{"formula": "Hf5In", "sg": "P-62m, hexagonal", "xc": "DFT-r2SCAN", "cell volume per atom [A^3/atom]": 22.0}
{"formula": "Pd2Ni3", "sg": "Pm", "xc": "DFT-PBEsol", "cell volume per atom [A^3/atom]": 12.2}
{"formula": "Hf2SSe3", "sg": "Pmn21, orthorhombic", "xc": "PET-OMAD-S+D3(BJ) (machine-learned potential)", "cell volume per atom [A^3/atom]": 22.3}
{"formula": "Al2AuGaLa", "sg": "Imm2, orthorhombic", "xc": "DFT-PBEsol", "cell volume per atom [A^3/atom]": 20.3}
{"formula": "ZrTi3Ni8", "sg": "Immm", "xc": "DFT-r2SCAN", "cell volume per atom [A^3/atom]": 12.7}
{"formula": "In2GaP2Sb", "sg": "I-4m2", "xc": "DFT-PBEsol", "cell volume per atom [A^3/atom]": 26.2}
{"formula": "AlAsGa2P2", "sg": "Fmmm, orthorhombic", "xc": "r2SCAN-L", "cell volume per atom [A^3/atom]": 17.3}
{"formula": "PoSe3", "sg": "Im-3m, cubic", "xc": "DFT-r2SCAN", "cell volume per atom [A^3/atom]": 26.0}
{"formula": "BaSrAu2Sn", "sg": "C2", "xc": "DFT-PBEsol", "cell volume per atom [A^3/atom]": 28.1}
{"formula": "TaB (tantalum monoboride)", "sg": "Fm-3m, cubic", "xc": "DFT-r2SCAN", "cell volume per atom [A^3/atom]": 12.0, "expt.": "TaB (Cmcm): volume = 11.21 Å³/atom (diffraction)"}
{"formula": "Br2ClCs2IPt", "sg": "Pm, monoclinic", "xc": "DFT-HSE06", "cell volume per atom [A^3/atom]": 44.1}
{"formula": "AlCu2GaS4", "sg": "Fmm2, orthorhombic", "xc": "SevenNet-0 (machine-learned potential)", "cell volume per atom [A^3/atom]": 18.9}
{"formula": "CdPbSe4Sn2", "sg": "C2/m, monoclinic", "xc": "DFT (LDA)", "cell volume per atom [A^3/atom]": 25.6}
{"formula": "Ti4SiC2", "sg": "Cmcm", "xc": "DFT-PBEsol", "cell volume per atom [A^3/atom]": 12.4}
{"formula": "Cr4NbTa11", "sg": "Pm-3m, cubic", "xc": "DFT-r2SCAN", "cell volume per atom [A^3/atom]": 16.4}
{"formula": "AlHfNTi2", "sg": "Cmcm, orthorhombic", "xc": "DFT-PBEsol", "cell volume per atom [A^3/atom]": 14.5}